Computed values

## boron phosphide [P63/mmc]
LDA results
volume: 9.9 Å³/atom
experimental value: BP (F-43m): volume = 11.68 Å³/atom (diffraction)

## tin [I4/mmm]
GFN1-xTB (tight binding) results
volume: 36.2 Å³/atom
experimental value: Sn (I41/amd): volume = 27.05 Å³/atom (diffraction)

## ZnSb2 [Pna21]
GAM results
volume: 34.3 Å³/atom

## Mg2STe [I-42d]
r2SCAN results
volume: 27.6 Å³/atom